When a Ti substitutional on Ta (Ti_Ta) in tetragonal ScTaO4 (I41md, No. 109) (substituted fraction x = 1/6) is calculated with GGA-PBEsol, the substitutional energy is 2.0 eV.
We ran GGA-PBE on orthorhombic BaSrTiMnO6 (Pmmm, No. 47) and found that its largest on-site spin moment is 2.696 μB.
We ran GGA-PBE on the (100) surface of YSc2InN4 (I-4m2) (6.9 Å film) and found that its E_vac − E_CBM is 2.5 eV.
When a neutral Al-on-Ni antisite in TiNiAl4 (Amm2) (36-atom cell) is calculated with GGA-PBEsol, the DOS within ~0.4 eV of E_F is 0.430 states/eV per atom.
We ran GGA-PBEsol on SnSi5 (I-4m2) and found that its minimum optical phonon frequency ω_min at the Γ point (imaginary modes negative) is 79.79 1/cm.
We ran LDA on a two-dimensional structure of monoclinic NbS2Cl2 (C2/m, No. 12) (number of layers: 1) (remark: doubtful: it includes the strain energy of another functional's geometry) and found that its heat of formation is -1.2 eV per atom.
Experimentally, SiO2 (P3221) has a volume of 12.58 Å³/atom (diffraction). We ran PBEsol+U on α-quartz SiO2 (P3221) and found that its volume per atom is 12 A^3/atom.
When CdSnO3 (C2/m) is calculated with LDA, the heat of formation is -1.6 eV per atom.